Computed values

ZrIn2Br6 (space group P4/mnc, no. 128) / r²SCAN+rVV10 and r²SCAN / position of the strongest infrared absorption band 226 cm-1 / IR intensity of the most intense mode 643 km/mol / total IR intensity 1497 km/mol / frequency of the highest polar LO mode 255 cm-1
Sc3Si5 (space group P-62m, no. 189) / r²SCAN / phonon energy at 50% accumulation of the 77 K electrical resistivity 18 meV
Sc5CuS8 (space group F-43m, no. 216) / r²SCAN / maximum phonon frequency 406 cm-1 / zone-center wavenumber ν_LO of the highest longitudinal mode 406 cm-1 / phonon band center 221 cm-1 / T_D derived from the average phonon frequency 423 K / widest phononic band gap 13 cm-1 / zero-point energy 41.0 meV per atom
WMo2Te6 (space group P3m1) / r²SCAN / ordinary index of refraction n_o (E ⊥ c) 4.214 / index of refraction for c-polarized light 2.630
In4AsP3 (space group Amm2) / r²SCAN+rVV10 and r²SCAN / C44 43.6 GPa / C55 43.5 GPa / C66 20.8 GPa
Mg3WN3 (space group Cmcm), electrons / r²SCAN + SOC (remark: The undoped crystal's own electrons and holes change the coefficient by 10 μV/K or more up to 10²⁰ per cm³ at 300 K, up to 10²⁰ at 600 K and up to 10²¹ at 900 K, and the second set's often at heavier doping and lower temperature too. Those values, of which some even have their sign reversed, hang on the overlap, and on giving electrons and holes the same relaxation time. r2SCAN can close a real gap) / absolute Seebeck coefficient S(T = 300 K) at doping level N = 1e+18 cm⁻³ 2 uV/K / absolute Seebeck coefficient S(T = 300 K) at doping level N = 1e+19 cm⁻³ 2 uV/K / absolute Seebeck coefficient S(T = 300 K) at doping level N = 1e+20 cm⁻³ -2 uV/K / absolute Seebeck coefficient S(T = 300 K) at doping level N = 1e+21 cm⁻³ 4 uV/K
ordered Ba0.25Sr0.75TiO3 (space group I4mm, no. 107), p-type conduction / HSE06 + SOC / maximum S²σ/τ at room temperature 19 ×10¹⁰ W/(m K² s) / maximum S²σ/τ at 600 K 51 ×10¹⁰ W/(m K² s) / maximum S²σ/τ at 900 K 75 ×10¹⁰ W/(m K² s)
GaAl2P3O12 (space group C2, no. 5), p-type conduction / HSE06 + SOC (remark: The holes are so heavy that they may hop rather than move in bands, which the calculation assumes) / absolute Seebeck coefficient S(T = 300 K) at doping level N = 1e+18 cm⁻³ 783 uV/K / absolute Seebeck coefficient S(T = 300 K) at doping level N = 1e+19 cm⁻³ 584 uV/K / absolute Seebeck coefficient S(T = 300 K) at doping level N = 1e+20 cm⁻³ 386 uV/K / absolute Seebeck coefficient S(T = 300 K) at doping level N = 1e+21 cm⁻³ 186 uV/K
ullmannite-type PdSbS / r²SCAN / vibrational Helmholtz free energy at 50 K 30 meV per atom / vibrational Helmholtz free energy at 100 K 26 meV per atom / vibrational Helmholtz free energy at 200 K 7 meV per atom / vibrational Helmholtz free energy at 298 K -23 meV per atom / vibrational Helmholtz free energy at 600 K -158 meV per atom / vibrational Helmholtz free energy at 1000 K -397 meV per atom
Ba2OTe (space group P4/nmm, no. 129), p-type conduction / HSE06 + SOC / absolute Seebeck coefficient S(T = 600 K) at doping level N = 1e+18 cm⁻³ 649 uV/K / absolute Seebeck coefficient S(T = 600 K) at doping level N = 1e+19 cm⁻³ 452 uV/K / absolute Seebeck coefficient S(T = 600 K) at doping level N = 1e+20 cm⁻³ 259 uV/K / absolute Seebeck coefficient S(T = 600 K) at doping level N = 1e+21 cm⁻³ 99 uV/K
Na2S2O3 (space group P21/c, no. 14) / r²SCAN / volume 15.5 Å³/atom; vs experiment: volume 16.00 Å³/atom (diffraction)
V2ZrSr3O9 (space group C2, no. 5) / r²SCAN+U and HSE06 / high-frequency dielectric constant 4.97 / ionic dielectric constant 50.6 / optical index n 2.23 / birefringence magnitude 0.041 / sub-gap reflectivity R 0.145 / electronic polarizability 25.2 Å³ per formula unit